## W₂MoO₉ (Cmmm, #65), biaxial ε_∥ = +2%, (001) plane
PBEsol results
remark: doubtful: the gap is so narrow that the bands may be inverted
mean electron mass: 0.23 m_e

## Co (Fm-3m), +1.5% uniaxial strain along [111]
LDA results
volume: 10.1 Å³/atom
lab value: unstrained Co (Fm-3m): volume 11.13 Å³/atom (291 K, diffraction)

## α-stannous oxide, biaxial ε_∥ = -2%, (001) plane
r2SCAN+D3(BJ) results
calculated band gap: 0.00 eV
lab value: unstrained SnO (P4/nmm): band gap 0.7 eV

## Ba₂RuNbO₆ (P4/mmm, #123), +3% strain along [110], no Poisson relaxation
LDA results
density of states within about 0.2 eV of the Fermi level: 0.423 states/eV per atom
spin polarisation near the Fermi level: -7.09 %
largest spin moment on one atom: 0.437 μB

## Sn2HfTiO6 (Pmm2)
PBE results
remark: doubtful
hole mass (harmonic mean over directions): 0.515 m_e

## HfZr2TiN4 (Pmm2), +1% biaxial strain in the (001) plane
PBE results
density of states within about 0.2 eV of the Fermi level: 0.302 states/eV per atom

## Al₆PAs₅ (Pm, #6), biaxial ε_∥ = -4.5%, (001) plane
GFN1-xTB (tight binding) results
energy relative to the unstrained cell: 40.93 meV/atom
mean in-plane stress, positive in tension: -7.184 GPa

## rutile SnO2 (P42/mnm), -3% uniaxial strain along [001], other dimensions held
PBEsol results
remark: doubtful
energy relative to the unstrained cell: 15.29 meV/atom

## cubic SrZrO3 (Pm-3m)
SCAN results
volume: 14.2 Å³/atom
lab value: SrZrO3 (Pnma): volume 13.79 Å³/atom (diffraction)

## Cd₂Zn₄S₃Te₃ (Cm, #8), (001) biaxial strain, ε_∥ = +3%, ε_⊥ = 0
r2SCAN results
mean distance to the nearest neighbour: 2.501 Å
shortest distance from Te to its first shell of neighbours: 2.640 Å
longest distance from Te to its first shell of neighbours: 2.866 Å

## LuInTa₂O₈ (P2, #3), biaxial ε_∥ = -1.5%, (001) plane
LDA results
volume: 11.7 Å³/atom

## wurtzite beryllia, biaxial ε_∥ = -1%, (0001) plane
PBE results
energy relative to the unstrained cell: 4.078 meV/atom
mean in-plane stress, positive in tension: -8.893 GPa

## scandium aluminate perovskite (Pnma, #62)
PBE results
volume: 9.6 Å³/atom
lab value: volume 9.30 Å³/atom (283 K, diffraction)

## In₂ScAlN₄ (Pm, #6), biaxial ε_∥ = +3%, (100) plane
GW (G₀W₀@PBE) results
calculated band gap: 1.63 eV

## β-ditantalum nitride
PET-OMat-S (machine-learned potential) results
volume: 13.5 Å³/atom

## HfZrMoN₃ (P3m1, #156)
PBE results
volume: 11.3 Å³/atom

## Sr₂NbTiO₆ (P4/mmm, #123), under uniaxial strain of -1.6% in the [001] direction
PBE results
density of states within about 0.2 eV of the Fermi level: 0.207 states/eV per atom
energy relative to the unstrained cell: 3.272 meV/atom
uniaxial stress, positive in tension: -4.978 GPa

## YSc₂AlN₄ (I4/mmm, #139)
PET-MAD-S 1.6 (machine-learned potential) results
volume: 11.6 Å³/atom

## WTaTe₄ (P6̄m2, #187), (0001) biaxial strain, ε_∥ = +3%, ε_⊥ = 0
rev-vdW-DF2 results
calculated band gap: 0.00 eV

## BaLa2Ni2O7 (I4/mmm)
PBE+U results
volume: 13.2 Å³/atom

## CeCuSn (P6₃mc, #186), keeping the CeAgSn lattice
PBEsol results
calculated band gap: 0.00 eV

## WPH (P6̄m2, #187)
rev-vdW-DF2 results
density of states within about 0.2 eV of the Fermi level: 0.278 states/eV per atom

## InGa₂Al₃P₆ (P31m, #157)
r2SCAN+D3(BJ) results
lowest optical phonon at the zone centre (negative if imaginary): 87.81 cm⁻¹

## TaNbC₂ (P6̄m2, #187)
vdW-DF-cx results
density of states within about 0.2 eV of the Fermi level: 0.448 states/eV per atom

## NbWMo (P3m1, #156), at a pressure of 4 GPa
r2SCAN results
volume: 16.2 Å³/atom

## Co₄GeSi₃ (R3, #146), at a pressure of 5 GPa
B3LYP results
remark: doubtful: the step to a band edge, which was taken from another method's bands, may not hold here
calculated smallest direct gap: 0.591 eV

## Ca₂ZrTiO₆ (P4/mmm, #123), keeping the Sr₂ZrTiO₆ lattice
PBE results
mean distance to the nearest neighbour: 2.146 Å
mean distance from the Ca site to its 12 nearest neighbours: 2.878 Å

## AuAg2Cu2In7 (P2), -2% biaxial strain in the (001) plane
PBEsol results
density of states within about 0.4 eV of the Fermi level: 0.351 states/eV per atom
mean in-plane stress, positive in tension: -1.833 GPa

## Ca₅Ge₃H (I4/mcm, #140), [100]–[001] shear strain: +2.25%
PET-OMat-S (machine-learned potential) results
energy relative to the unstrained cell: 1.229 meV/atom
shear stress: 0.726 GPa

## Dy₉Cr₄P (P6₃/mmc, #194)
PBE results
volume: 24.0 Å³/atom

## InCrO3 (Pna21), +2.4% biaxial strain in the (100) plane
HSE03 results
largest spin moment on one atom: 2.930 μB
lab value: unstrained InCrO3 (Pnma): ordered moment 2.5 μB (for Cr, 1.5 K, neutron powder diffraction)

## Pb₆SnS₇ (R3̄, #148)
PET-OMAD-S (machine-learned potential) results
energy of formation: -0.54 eV/atom